[PET-OMat-S+D3(BJ) (machine-learned potential)] CdZn6S7 (R3m): volume = 20 Å³/atom
[DFT-HSE06] Sc3Ga2N5 (I-4m2): theoretical band gap = 3.2 eV
[rev-vdW-DF2] TiSn2S2Te2Se2 (C2/m), -1% biaxial strain in the (100) plane: volume = 26 Å³/atom
[DFT-r2SCAN] Tl3WO3F3 (R3), at 2 GPa: volume = 18 Å³/atom
[DFT-PBEsol] YPdP (P-6m2): density of states within about 0.2 eV of the Fermi level = 0.398 states/eV per atom, mean Fermi velocity = 4.751 10⁵ m/s, shear modulus (Hill average) = 51.33 GPa, Young's modulus (Hill average) = 135.6 GPa, elastic constant C11 = 233.2 GPa, elastic constant C12 = 143.9 GPa
[GW (G0W0 from PBE)] BN (F-43m), +2% biaxial strain in the (111) plane: theoretical band gap = 6.0 eV; vs experiment: unstrained BN (cubic (zincblende), F-43m): band gap 6.0 eV (indirect)
[rev-vdW-DF2] AsCl5 (P63/mmc): formation energy = -0.6 eV/atom
[vdW-DF-cx+SOC] CoNi2In3 (P-3m1): net magnetic moment = 0.1 μB/atom
[optB88-vdW] Cs2RbRhO6 (Fm-3m), +2% biaxial strain in the (001) plane (remark: doubtful: the average over energy may be far from the value at the Fermi level itself, and can even change the other way): density of states within about 0.2 eV of the Fermi level = 1.571 states/eV per atom
[SCAN] Pd2Ni2Al (I4/mmm): theoretical band gap = 0.0 eV
[DFT-HSE06] CSe2 (Pna21) (remark: doubtful: it includes the strain energy of another functional's geometry): energy relative to the Pnma structure = 0.15 meV/atom
[OFR2] Zr2WCr2Mo (C2/m): volume = 16 Å³/atom
[PET-OMat-S (machine-learned potential)] Ag5Au2SnSb (Imm2): formation energy = 0.0 eV/atom
[DFT-r2SCAN] Sc2ZrTiCo4 (P4/mmm), +3.6% biaxial strain in the (100) plane, other dimensions held (remark: doubtful): density of states within about 0.2 eV of the Fermi level = 0.402 states/eV per atom, spin polarisation near the Fermi level = 60.89 %, largest spin moment on one atom = 1.403 μB, energy relative to the unstrained cell = 33.14 meV/atom, mean in-plane stress, positive in tension = 8.952 GPa
[AM05] Na2GaH5 (P4/mmm): formation energy = 0.0 eV/atom
[DFT-PBEsol] ScCrC2 (P4/nmm): density = 4.927 g/cm³, mean distance to the nearest neighbour = 1.781 Å, lattice constant a = 3.268 Å, lattice constant c = 7.635 Å, mean distance from the Cr site to its 4 nearest neighbours = 2.116 Å
[DFT-r2SCAN] Fe3N (P6322), spins parallel (remark: doubtful): volume = 10 Å³/atom; vs experiment: Fe3N (P6322): volume 10.58 Å³/atom (diffraction)
[DFT-PBEsol] MgHg2SeTe2 (Immm): theoretical band gap = 0.0 eV
[DFT-r2SCAN] WPbO4 (P213): hole mass (harmonic mean over directions) = 4.265 m_e
[PET-OMat-S (machine-learned potential)] Fe7InN2 (Fm-3m): formation energy = 0.0 eV/atom
[MACE-MPA-0 (machine-learned potential)] Mg6Ir2Ag (P-3m1): formation energy = -0.3 eV/atom
[r2SCAN+D3(BJ)] Ga4SnSb2Te (Fmm2): volume = 29 Å³/atom
[DFT-PBEsol] post-aragonite CaCO3 (remark: doubtful): hole mass (harmonic mean over directions) = 1.345 m_e
[rVV10] SnMo2Se4Te2 (Cm): density of states within about 0.2 eV of the Fermi level = 0.377 states/eV per atom
[OFR2] Hg3ZnS2Te2 (P3m1), +1.2% biaxial strain in the (0001) plane: energy relative to the unstrained cell = 1.978 meV/atom, mean in-plane stress, positive in tension = 0.976 GPa
[HSEsol] Sn2TiS6 (P-31m): theoretical band gap = 0.9 eV
[PET-OMAD-S (machine-learned potential)] Al7Sb5As2 (R3m): volume = 27 Å³/atom
[DFT-r2SCAN] LaB4C4 (P-6m2), +1.2% biaxial strain in the (0001) plane: volume = 13 Å³/atom
[DFT-HSE06] MgZn7S4Se4 (P3m1): theoretical smallest direct gap = 2.682 eV
[r2SCAN+rVV10] HfMo5 (Cmmm): density of states within about 0.2 eV of the Fermi level = 0.445 states/eV per atom
[SevenNet-0 (machine-learned potential)] Zn4HgO5 (I4/m): lowest optical phonon at the zone centre (negative if imaginary) = -88.60 cm⁻¹
[GLLB-SC] wurtzite ZnTe, +1% uniaxial strain along [11-20]: hole mass (harmonic mean over directions) = 0.285 m_e; vs experiment: unstrained ZnTe (F-43m): hole mass 0.65 m_e (298 K)